Calculated properties

lithium niobite (LiNbO<sub>2</sub>) / the RPA on the volume (on PBEsol's orbitals) / V<sub>0</sub> (RPA) 9.54 A^3/atom; vs expt.: volume = 9.66 Å³/atom (diffraction)
Na6MgF8 (Fm-3m) / the RPA on the volume (on PBEsol's orbitals) / V<sub>0</sub> (RPA) 12.89 A^3/atom
Rb<sub>3</sub>OBr (Pm-3m, cubic) / the RPA on the volume (on PBEsol's orbitals) / V<sub>0</sub> (RPA) 32.56 A^3/atom
fergusonite LuNbO<sub>4</sub> (C2/c, monoclinic) / the RPA on the volume (on PBEsol's orbitals) / V<sub>0</sub> (RPA) 12.02 A^3/atom
chalcopyrite-type CuPN<sub>2</sub> / the RPA on the volume (on PBEsol's orbitals) / V<sub>0</sub> (RPA) 9.64 A^3/atom
Rb<sub>2</sub>Li<sub>3</sub>AlO<sub>4</sub> (Ibam, orthorhombic) / the RPA on the volume (on PBEsol's orbitals) / V<sub>0</sub> (RPA) 13.26 A^3/atom
cubic CeCs$_{2}$I$_{6}$ (Fm-3m, cubic) / the RPA on the volume (on PBEsol's orbitals) / V<sub>0</sub> (RPA) 44.69 A^3/atom
Cs<sub>3</sub>Cd<sub>2</sub>F<sub>7</sub> (I4/mmm, tetragonal) / the RPA on the volume (on PBEsol's orbitals) / V<sub>0</sub> (RPA) 19.72 A^3/atom
Rb<sub>2</sub>MgZnF<sub>6</sub> (P4/mmm, tetragonal) / the RPA on the volume (on PBEsol's orbitals) / V<sub>0</sub> (RPA) 13.67 A^3/atom
BeB<sub>2</sub>C<sub>2</sub> (Pm, monoclinic) / the RPA on the volume (on PBEsol's orbitals) / V<sub>0</sub> (RPA) 7.95 A^3/atom
Tl<sub>3</sub>VS<sub>4</sub> (I-43m, cubic) / the RPA on the volume (on PBEsol's orbitals) / V<sub>0</sub> (RPA) 26.57 A^3/atom; vs expt.: volume = 26.41 Å³/atom (diffraction)
Mg<sub>2</sub>ZnN<sub>2</sub> (I4/mmm, tetragonal) / the RPA on the volume (on PBEsol's orbitals) / V<sub>0</sub> (RPA) 16.13 A^3/atom